Calculated properties

| Crystal | Symmetry | System | Method | Remark | Result | measured |
|---|---|---|---|---|---|---|
| AgAlGeTe4 | I-4 | - | AMSET without the carriers' screening of phonons (r2SCAN's bands fitted to HSE06's, with spin-orbit coupling) | - | μ_n at 600 K from AMSET 75 cm²/Vs; maximum n-type power factor at 600 K (AMSET) 9.8 μW/(cm K²); AMSET-predicted Seebeck coefficient α at 600 K for 10¹⁹ cm⁻³ electron doping -282 μV/K; zT_max (n-type, 600 K, assumed κ_lat) 0.45; second-best-axis μ_n at 600 K computed with AMSET 61 cm²/Vs; polar optical phonon scattering rate of electrons in the pure crystal at 600 K 49.2 per ps | - |
| rock-salt HfN | #225 | - | r2SCAN meta-GGA | - | intraband plasma energy at the r2SCAN level 9.32 eV; electrical resistivity of a square nanowire 8 nm wide at 300 K (r2SCAN) 21.9 micro-ohm cm; phonon-limited resistivity at 77 K from the Ziman formula (r2SCAN) 2.25 micro-ohm cm; Drude momentum relaxation time at T = 300 K calculated with r²SCAN 3.6 fs; temperature coefficient of the phonon-limited resistivity at 300 K in r2SCAN 0.399 % per K; ρ_max/ρ_min over crystal directions 1.00 | HfN (Fm-3m): plasma energy = 8.01 eV (film, 295 K, Drude-Lorentz fit to published optical spectra) |
| InTa3N4 | Pm-3m | - | r2SCAN, for the best-conducting or the mean polarisation | above a zero of ε1 at 3.54 eV that is too damped to count | energy ħω_pl of the lowest plasma resonance (highest-conductivity or mean polarisation) 15.59 eV | - |
| Zn3InGaO6 | R3m | (01-12) surface | r2SCAN meta-GGA | may be polar | specific surface energy 1.5 J/m2 | - |